At the PET-MAD-S 1.6 (machine-learned potential) level, CsRbF2 (space group P4/mmm) shows an elastic constant C44 of 8.35 GPa, a Poisson's ratio (Hill average) of 0.294, a longitudinal speed of sound in a polycrystal of 3.168 km/s, a transverse speed of sound in a polycrystal of 1.710 km/s and an elastic Debye temperature of 194.5 K.
According to EAM (force field), PdNi3 (space group P4/mmm) has an elastic constant C44 of 87.89 GPa, a Poisson's ratio (Hill average) of 0.328, a longitudinal speed of sound in a polycrystal of 4.909 km/s, a transverse speed of sound in a polycrystal of 2.482 km/s and an elastic Debye temperature of 361.8 K.
According to Stillinger-Weber (force field), Cd2ZnTe3 (space group P3m1) has an elastic constant C44 of 16.84 GPa, a Poisson's ratio (Hill average) of 0.311, a longitudinal speed of sound in a polycrystal of 3.551 km/s, a transverse speed of sound in a polycrystal of 1.858 km/s and an elastic Debye temperature of 195.0 K.
According to MACE-MPA-0 (machine-learned potential), RuIr2Ni (space group P3m1) has an elastic constant C44 of 119.0 GPa, a Poisson's ratio (Hill average) of 0.297, a longitudinal speed of sound in a polycrystal of 5.512 km/s, a transverse speed of sound in a polycrystal of 2.959 km/s and an elastic Debye temperature of 412.6 K.
At the SevenNet-l3i5 (machine-learned potential) level, Cs4RhPtF12 (space group P-3m1) shows an elastic constant C44 of 5.34 GPa.
According to SevenNet-0 (machine-learned potential), Hf4NbC5 (space group R-3m) has an elastic constant C44 of 181.6 GPa.
According to PET-OMat-S (machine-learned potential), Sc2Ru3Fe3C2 (space group P-4m2) has an elastic constant C44 of 80.36 GPa, a Poisson's ratio (Hill average) of 0.252, a longitudinal speed of sound in a polycrystal of 6.202 km/s, a transverse speed of sound in a polycrystal of 3.573 km/s and an elastic Debye temperature of 508.9 K.
At the MACE-MPA-0 (machine-learned potential) level, ScPtSn2 (space group P4/mmm) shows an elastic constant C44 of 27.75 GPa and a Poisson's ratio (Hill average) of 0.394.
According to DFT-PBEsol, 2H-GaSb has an elastic constant C44 of 23.59 GPa.
At the rigid-ion Morse (force field) level, ZnSnO3 (space group R32) shows an elastic constant C44 of 74.48 GPa, a Poisson's ratio (Hill average) of 0.296, a longitudinal speed of sound in a polycrystal of 6.139 km/s, a transverse speed of sound in a polycrystal of 3.305 km/s and an elastic Debye temperature of 491.9 K.
At the PET-OMat-S (machine-learned potential) level, CsBiMo2O8 (space group P-3m1) shows an elastic constant C44 of 9.93 GPa, a Poisson's ratio (Hill average) of 0.284, a longitudinal speed of sound in a polycrystal of 2.968 km/s, a transverse speed of sound in a polycrystal of 1.630 km/s and an elastic Debye temperature of 189.7 K.
As measured, TiN (Fm-3m) has a C44 of 163 GPa (cubic). According to AM05, rock-salt TiN (space group Fm-3m) has an elastic constant C44 of 167.7 GPa.
According to MACE-MPA-0 (machine-learned potential), NbCrCN (space group P3m1) has an elastic constant C44 of 102.4 GPa, a Poisson's ratio (Hill average) of 0.323, a longitudinal speed of sound in a polycrystal of 7.494 km/s, a transverse speed of sound in a polycrystal of 3.829 km/s and an elastic Debye temperature of 598.8 K.
In the lab, CuBr (F-43m) shows a C44 of 14.7 GPa, a longitudinal speed of sound of 3.33 km/s (single crystal, low temperature, resonant Brillouin scattering) and a Debye temperature of 207 K (300 K). At the DFT-PBE level, zincblende CuBr shows an elastic constant C44 of 17.37 GPa, a Poisson's ratio (Hill average) of 0.375, a longitudinal speed of sound in a polycrystal of 3.405 km/s, a transverse speed of sound in a polycrystal of 1.524 km/s and an elastic Debye temperature of 178.2 K.
According to DFT (LDA), Ca3NSb (space group Pm-3m) (on the lattice of Ca3NBi) has an elastic constant C44 of 52.39 GPa, a Poisson's ratio (Hill average) of 0.164, a longitudinal speed of sound in a polycrystal of 5.872 km/s, a transverse speed of sound in a polycrystal of 3.723 km/s and an elastic Debye temperature of 435.1 K.
According to DFT-PBEsol, CsCl-type LaHg has an elastic constant C44 of 26.87 GPa, a Poisson's ratio (Hill average) of 0.367, a longitudinal speed of sound in a polycrystal of 2.840 km/s, a transverse speed of sound in a polycrystal of 1.300 km/s and an elastic Debye temperature of 142.9 K.
According to GFN1-xTB (tight binding), Ga5N4As (space group R3m) has an elastic constant C44 of 29.99 GPa, a Poisson's ratio (Hill average) of 0.298, a Vickers hardness (empirical estimate) of 5.720 GPa, a longitudinal speed of sound in a polycrystal of 4.987 km/s, a transverse speed of sound in a polycrystal of 2.673 km/s and an elastic Debye temperature of 360.2 K.
At the MACE-MPA-0 (machine-learned potential) level, ordered Si0.5Sn0.5 (space group P-6m2) shows an elastic constant C44 of 18.63 GPa.
In the lab, MgSiO3 (enstatite, Pbca) shows a Debye temperature of 719 K. In the lab, MgSiO3 (orthorhombic) shows a Poisson's ratio of 0.216 (single crystal, 298 K, Hill average from single-crystal elastic constants, Brillouin scattering). In the lab, MgSiO3 (perovskite, Pnma) shows a longitudinal speed of sound of 10.7 km/s (300 K) and a transverse speed of sound of 6.69 km/s (298 K, isotropic average). At the MACE-MPA-0 (machine-learned potential) level, MgSiO3 (space group R3c) shows an elastic constant C44 of 120.2 GPa, a Poisson's ratio (Hill average) of 0.243, a longitudinal speed of sound in a polycrystal of 10.12 km/s, a transverse speed of sound in a polycrystal of 5.892 km/s and an elastic Debye temperature of 948.0 K.
At the MACE-MPA-0 (machine-learned potential) level, ordered Cs0.5Rb0.5Cl (space group P-3m1) shows an elastic constant C44 of 7.13 GPa.
At the PET-OMAD-S (machine-learned potential) level, ScTaC2 (space group R-3m) shows an elastic constant C44 of 179.8 GPa.
According to SevenNet-l3i5 (machine-learned potential), In2TaNb3Ge4Sb2 (space group I4mm) has an elastic constant C44 of 33.82 GPa, a Poisson's ratio (Hill average) of 0.357, a longitudinal speed of sound in a polycrystal of 4.503 km/s, a transverse speed of sound in a polycrystal of 2.125 km/s and an elastic Debye temperature of 265.1 K.
In experiments on ZrN (Fm-3m), the C44 is 138 GPa (rock salt), the Poisson's ratio is 0.26 and the Debye temperature is 515 K (B1, calorimetric, computed per mole of metal atoms, not per mole of all atoms, low-temperature specific heat). At the DFT-PBEsol level, rocksalt ZrN (space group Fm-3m) shows an elastic constant C44 of 120.4 GPa, a Poisson's ratio (Hill average) of 0.255, a longitudinal speed of sound in a polycrystal of 8.060 km/s, a transverse speed of sound in a polycrystal of 4.620 km/s and an elastic Debye temperature of 671.0 K.
According to GFN1-xTB (tight binding), GaAl2P3 (space group I-4m2) has an elastic constant C44 of 47.51 GPa, a Poisson's ratio (Hill average) of 0.267, a Vickers hardness (empirical estimate) of 5.585 GPa, a longitudinal speed of sound in a polycrystal of 6.496 km/s, a transverse speed of sound in a polycrystal of 3.664 km/s and an elastic Debye temperature of 434.7 K.
At the DFT-PBE level, ZrCu2Hg (space group Fm-3m) shows an elastic constant C44 of 73.82 GPa, a Poisson's ratio (Hill average) of 0.327, a longitudinal speed of sound in a polycrystal of 4.209 km/s, a transverse speed of sound in a polycrystal of 2.136 km/s and an elastic Debye temperature of 280.1 K.
At the MACE-MPA-0 (machine-learned potential) level, Ti2NbCN2 (space group P-3m1) shows an elastic constant C44 of 204.8 GPa.
According to MACE-MPA-0 (machine-learned potential), Cu2BiCl (space group R3m) has an elastic constant C44 of 10.64 GPa, a Poisson's ratio (Hill average) of 0.388, a longitudinal speed of sound in a polycrystal of 3.008 km/s, a transverse speed of sound in a polycrystal of 1.286 km/s and an elastic Debye temperature of 153.9 K.
Measurements on Mo (Im-3m) find a C44 of 110 GPa (single crystal, 293 K, ultrasonic), a Poisson's ratio of 0.293 (bcc, 298 K), a longitudinal speed of sound of 6.25 km/s (polycrystal, 295 K), a transverse speed of sound of 3350 m/s (bcc) and a Debye temperature of 380 K (approximate value). At the DFT-PBE level, Mo shows an elastic constant C44 of 101.3 GPa, a Poisson's ratio (Hill average) of 0.302, a longitudinal speed of sound in a polycrystal of 6.452 km/s, a transverse speed of sound in a polycrystal of 3.437 km/s and an elastic Debye temperature of 456.2 K.
At the GFN1-xTB (tight binding) level, In3PAs2 (space group P3m1) shows an elastic constant C44 of 13.78 GPa, a Poisson's ratio (Hill average) of 0.373, a Vickers hardness (empirical estimate) of 2.405 GPa, a longitudinal speed of sound in a polycrystal of 3.860 km/s, a transverse speed of sound in a polycrystal of 1.736 km/s and an elastic Debye temperature of 193.1 K.
According to PET-MAD-S 1.6 (machine-learned potential), ordered Cd0.8Hg0.2Te (space group R3m) has an elastic constant C44 of 7.06 GPa, a Poisson's ratio (Hill average) of 0.391, a longitudinal speed of sound in a polycrystal of 2.843 km/s, a transverse speed of sound in a polycrystal of 1.204 km/s and an elastic Debye temperature of 123.6 K.
At the PET-OMat-S (machine-learned potential) level, NbWCrSi6 (space group I4mm) shows an elastic constant C44 of 167.5 GPa, a Poisson's ratio (Hill average) of 0.198, a longitudinal speed of sound in a polycrystal of 7.451 km/s, a transverse speed of sound in a polycrystal of 4.572 km/s and an elastic Debye temperature of 630.8 K.
At the PET-OMat-S (machine-learned potential) level, TiNiSi2 (space group P4/mmm) shows an elastic constant C44 of 60.49 GPa, a Poisson's ratio (Hill average) of 0.341, a longitudinal speed of sound in a polycrystal of 6.356 km/s, a transverse speed of sound in a polycrystal of 3.126 km/s and an elastic Debye temperature of 446.5 K.